orthorhombic Ca₃SiO [Imma], uniaxially strained by -2.4% along [010] / PET-MAD-S 1.6 (machine-learned potential) (remark: without LO-TO splitting) / maximum zone-center phonon frequency (no LO-TO splitting) 438 cm⁻¹
orthorhombic ordered Zn₀.₅Cd₀.₅Te [Pmc2₁] / LDA+U (remark: doubtful) / static dielectric constant ε0 11
Sn2GeSi [Fmm2] / r2SCAN+D3(BJ) / DOS near EF (about ±0.2 eV) 0.069 states/eV per atom
orthorhombic VGa [Cmcm], (001)-plane biaxial strain: +1.5% / CHGNet 0.3.0 (machine-learned potential) / mean atomic volume 14 Å3/atom
orthorhombic V₄FeMo₃ [Fmmm] / PBEsol / frequency of the lowest Γ-point optical mode (negative values denote imaginary frequencies) 114.1 cm⁻¹
rhombohedral YInSTe [R3m] / r2SCAN (remark: doubtful: two programs disagree under PBEsol) / direction-averaged lattice contribution to the thermal conductivity at 300 K 1.340 W/(m·K) / κL perpendicular to c at 300 K 1.638 W/(m·K) / κl,avg (300 K, no isotope scattering) 1.346 W/(m·K)
orthorhombic Sn [Pbam] / r2SCAN+rVV10 / mean atomic volume 36 Å3/atom [experimental value: Sn (I41/amd): volume = 27.05 Å³/atom (diffraction)]
monoclinic PbSn₂ZnS₄ [Cm], (100)-plane biaxial strain: +1.5% / r2SCAN / lattice parameter a 15.24 Å / b-axis length 4.030 Å / unit-cell parameter c 7.000 Å / theoretical density 5.093 g/cm³ / average distance from each atom to its closest neighbor 2.487 Å / minimum first-shell distance around Pb 2.734 Å
hexagonal Pd₂Ge [P6̄2m], (0001)-plane biaxial strain: +1% / SOGGA11 / mean atomic volume 16 Å3/atom
cubic LaYRuPd [F4̄3m] / r2SCAN / resistivity ρ at 300 K 26 uOhm cm
orthorhombic AlNbO₄ [Pnc2], [100] axis strained by +2.4%, remaining dimensions unchanged / PBEsol / theoretical minimum direct band gap 3.263 eV
rhombohedral Sr₂AuN [R3m] / PBEsol / mean atomic volume 23 Å3/atom [experimental value: Sr2AuN (Cmcm): volume = 23.61 Å³/atom (diffraction)]
Co2ZrGe2 [I4/mmm], +0.8% biaxial strain in the (110) plane / PBEsol (remark: without LO-TO splitting) / maximum zone-center phonon frequency (no LO-TO splitting) 334 cm⁻¹
rhombohedral GeBi₂Se₄ [R3̄m], pressurized to 1 GPa / RS-DDH / theoretical minimum direct band gap 0.526 eV
bct Si [I4/mmm], +1.5% uniaxial strain along [001] / SCC-DFTB (tight binding) / strain energy 2.274 meV atom⁻¹ / σ_uniaxial (tensile > 0) 2.240 GPa
tetragonal ordered Hf₀.₅Ti₀.₅N [I4₁/amd] / SevenNet-0 (machine-learned potential) / elastic modulus C44 69.13 GPa / ν (Hill average) 0.332 / vL (polycrystal) 6.696 km s⁻¹ / transverse wave speed cT in a polycrystalline solid 3.362 km s⁻¹ / θD from the mean sound velocity 508.5 K
tetragonal BeCu₂SiS₄ [I4̄2m] / MACE-MPA-0 (machine-learned potential) / enthalpy of formation -0.6 eV/atom
tetragonal MgTi₂W [P4/mmm] / PBEsol / θD from the mean sound velocity 333.8 K
rhombohedral Ag₃NbSe₃Te [R3m] / PBEsol / effective mass of electrons 1.12 m0
stannite-type Cu₂HgGeS₄ / optPBE-vdW (remark: without LO-TO splitting) / maximum zone-center phonon frequency (no LO-TO splitting) 341 cm⁻¹
tetragonal NiAg₂In [I4/mmm] / MACE-MPA-0 (machine-learned potential) (remark: without LO-TO splitting) / maximum zone-center phonon frequency (no LO-TO splitting) 161 cm⁻¹
V3Cr4W5 [Imm2] / SevenNet-0 (machine-learned potential) / Voigt–Reuss–Hill shear modulus 42.24 GPa / VRH Young's modulus 120.9 GPa / Γ-point frequency of the computational cell's topmost phonon branch 235.7 cm⁻¹ / ΔE_mix vs. Fm3̄m VW₃ and Fm3̄m VCr₃ -56.16 meV atom⁻¹ / ν (Hill average) 0.431 / vL (polycrystal) 5.242 km s⁻¹
wurtzite-derived Mg₂PN₃, uniaxially strained by +1% along [001] / SCAN+rVV10 / strain energy 0.436 meV atom⁻¹ / σ_uniaxial (tensile > 0) 1.549 GPa
hexagonal ScTe [P6̄m2] / LAK / DOS near EF (about ±0.2 eV) 1.303 states/eV per atom / mean carrier speed at the Fermi energy 2.677 10⁵ m/s